GGA-PBEsol predicts that tetragonal Mg2Y3Sc (P4/mmm) ([100] axis strained uniaxially by -3%) has a density of states within about 0.2 eV of the Fermi level of 1.415 states/eV per atom, an energy relative to the unstrained cell of 2.154 meV/atom and a uniaxial stress, positive in tension of -0.979 GPa.
AM05 predicts that tetragonal LaIrGa3 (I4mm) (cell parameters taken from LaNiGa3) has a density of states within about 0.2 eV of the Fermi level of 0.558 states/eV per atom.
r2SCAN+D3(BJ) predicts that Ti4C3 (I4/mmm) has a density of states within about 0.2 eV of the Fermi level of 0.351 states/eV per atom.
HSE gives MnPd2Pb (Fm-3m) (+2.4% biaxial strain in the (001) plane) a density of states within about 0.2 eV of the Fermi level of 0.353 states/eV per atom, a spin polarisation near the Fermi level of -1.65 %, a largest spin moment on one atom of 4.580 μB and a mean in-plane stress, positive in tension of 1.805 GPa.
r²SCAN gives Cu2GeSTe2 (Imm2) (-1.5% uniaxial strain along [001]) a density of states within about 0.2 eV of the Fermi level of 0.256 states/eV per atom, an energy relative to the unstrained cell of 0.624 meV/atom and a uniaxial stress, positive in tension of -0.542 GPa.
WC predicts that tetragonal MgPdAu6 (I4/mmm) has a density of states within about 0.2 eV of the Fermi level of 0.305 states/eV per atom.
vdW-DF-C09 gives tetragonal Pd5InAs (P4/mmm) a density of states within about 0.2 eV of the Fermi level of 0.175 states/eV per atom.
GGA-PBEsol gives monoclinic Nb6Cr (C2/m) ([100] axis strained uniaxially by +0.5%) a density of states within about 0.2 eV of the Fermi level of 1.268 states/eV per atom, an energy relative to the unstrained cell of 0.158 meV/atom and a uniaxial stress, positive in tension of 0.376 GPa.
r²SCAN predicts that tetragonal TiNbAu (P4/nmm) has a density of states within about 0.2 eV of the Fermi level of 0.880 states/eV per atom, a Drude plasma energy (mean over directions) of 4.733 eV, a Drude plasma energy (in the basal plane) of 5.161 eV, a Drude plasma energy (along c) of 3.732 eV, a resistivity times mean free path, ρλ (mean over directions) of 9.373 10⁻¹⁶ Ω m² and a resistivity times mean free path, ρλ (in the basal plane) of 7.673 10⁻¹⁶ Ω m².
MS0 gives trigonal SrMn2As2 (P-3m1) (remark: not the ground state; doubtful: it relaxed to a cell whose proportions differ from the given one's by over 8%) a density of states within about 0.2 eV of the Fermi level of 0.272 states/eV per atom, a spin polarisation near the Fermi level of -52.89 % and a largest spin moment on one atom of 4.401 μB. Experimentally, SrMn2As2 (trigonal CaAl2Si2-type, P-3m1) has an ordered moment of 3.6 μB (for Mn, neutron diffraction).
r²SCAN predicts that cubic Cu3PTe4 (P-43m) has a density of states within about 0.2 eV of the Fermi level of 0.350 states/eV per atom.
optB86b-vdW gives tetragonal AgLaSn (P4/nmm) a density of states within about 0.2 eV of the Fermi level of 0.360 states/eV per atom.